formula	space group	system	method	remark	result	experimental value
antiperovskite CInSc3	-	-	PBEsol	-	energy of formation -0.74 eV per atom	-
α-gallium(III) oxide	-	under biaxial strain of +1.5% in the (0001) plane	PBEsol	-	hole mass (harmonic mean over directions) 1.488 m_e; energy relative to the unstrained cell 5.461 meV/atom; mean in-plane stress, positive in tension 6.691 GPa	-
C2N3Zr5	#12	[010], [100] shear strain component = +5.4%	WC	-	density of states within about 0.2 eV of the Fermi level 0.250 states/eV per atom	-
scheelite-type INaO4	-	under biaxial strain of -1.5% in the (001) plane	GLLB-SC	-	mean electron mass 0.77 electron masses	-
C16 NiZr2	#140	under biaxial strain of -1.5% in the (100) plane	CHGNet 0.3.0 (machine-learned potential)	-	energy relative to the unstrained cell 1.186 meV/atom; mean in-plane stress, positive in tension -0.630 GPa	-
BaO9Sn3Sr2	#123	under biaxial strain of +1.6% in the (001) plane	PBEsol	-	volume 13.9 Å³ per atom	-
HfS8Sn3	#166	under biaxial strain of +1% in the (0001) plane	PET-OMAD-S (machine-learned potential)	-	energy relative to the unstrained cell 1.442 meV/atom; mean in-plane stress, positive in tension 0.964 GPa	-
bcc Fe	Im-3m	-	optB88-vdW	-	bulk modulus 194 GPa	bulk modulus 168 GPa
D023 MnPd3	-	alternating spin-up and spin-down (110) planes	PBE	-	calculated band gap 0.00 eV	-
CoNiPt2Si4	#6	-	PBEsol	doubtful: it includes the strain energy of another functional's geometry	energy of formation -0.65 eV per atom	-
Se7Te2	#1	under an applied pressure of 1 GPa	HSE06@PBE	-	calculated smallest direct gap 0.558 eV	-
AgS	#15	-	PBEsol	-	density 6.107 g/cm³; mean distance to the nearest neighbour 2.412 Å; lattice constant a 6.048 Å; lattice constant b 4.238 Å; lattice constant c 6.199 Å; β of the conventional cell 106.7 °	-
CNbTa	#10	-	PET-OMat-S (machine-learned potential)	-	energy of formation -0.57 eV per atom	-
S7SeZn8	#156	-	PBEsol	-	energy of formation -0.80 eV per atom	-
Cl12Cs4SnW	#123	-	PBE	-	energy of formation -1.52 eV per atom	-
AlGa2InP4	#6	under biaxial strain of +0.5% in the (010) plane	HSE06@PBE	-	calculated smallest direct gap 1.785 eV	-
Rb4PtPdC4	P-3m1	+3% biaxial strain in the (0001) plane	PBEsol	-	energy relative to the unstrained cell 7.009 meV/atom; mean in-plane stress, positive in tension 1.403 GPa	-
Nb2F	Fmmm	-	PBEsol	-	density of states within about 0.2 eV of the Fermi level 0.571 states/eV per atom; mean Fermi velocity 5.225 10⁵ m/s; shear modulus (Hill average) 55.35 GPa; Young's modulus (Hill average) 148.5 GPa; Poisson's ratio (Hill average) 0.342; longitudinal speed of sound in a polycrystal 5.617 km/s	-
CrHfO4	#14	-	PBE+U	-	volume 11.2 Å³ per atom	-
O8Ti2VW	#47	-1.5% strain along [100], no Poisson relaxation	PBE	-	net moment 0.16 μB per atom	-
CuPt3	#47	under an applied pressure of 2.5 GPa	PBE	-	volume 14.7 Å³ per atom	-
Ge4Nb3Sb2Sn2Ta	#107	-	SevenNet-l3i5 (machine-learned potential)	-	bulk modulus 132 GPa	-
GeO4Si	#82	under uniaxial strain of -1% in the [100] direction	PBEsol	doubtful	hole mass (harmonic mean over directions) 5.071 m_e	-
AlFe2Mn	#139	-	WC	-	net moment 0.00 μB per atom	AlFe2Mn (L21): saturation moment per atom 0.395 μB (spontaneous magnetisation at 4.2 or 5 K)
tetragonal zirconium dioxide	-	[001], [100] shear strain component = +3%	GW (G0W0 from PBE)	-	calculated band gap 5.48 eV	unstrained ZrO2 (tetragonal, P42/nmc): band gap 5.8 eV
AgCs2F6Ti	#225	under an applied pressure of 3 GPa	LDA	-	largest spin moment on one atom 0.876 μB	-
As2Ni2Sr	#139	under biaxial strain of +1.2% in the (001) plane	MACE-MPA-0 (machine-learned potential)	-	energy relative to the unstrained cell 1.723 meV/atom; mean in-plane stress, positive in tension 1.292 GPa	-
GeO6Si2	#5	-	GW (G0W0 from PBE)	-	calculated band gap 7.66 eV	-
LiNiSn2	#164	-	MACE-MPA-0 (machine-learned potential)	-	shear modulus (Hill average) 20.88 GPa; Young's modulus (Hill average) 52.82 GPa; elastic constant C11 75.11 GPa; elastic constant C12 33.62 GPa; elastic constant C13 22.20 GPa; elastic constant C33 45.57 GPa	-
NaCl-type scandium monosulfide	-	-	MACE-MPA-0 (machine-learned potential)	without LO-TO splitting	top optical phonon 283 cm⁻¹	-
Pt2Sb2SnTe6	#160	(0001) in-plane biaxial strain of -3%, no out-of-plane cell relaxation	rev-vdW-DF2	-	density of states within about 0.4 eV of the Fermi level 0.467 states/eV per atom; energy relative to the unstrained cell 18.79 meV/atom; mean in-plane stress, positive in tension -4.005 GPa	-
NbSSe	#160	-	PBE+D3(BJ)	-	energy of formation -1.01 eV per atom	-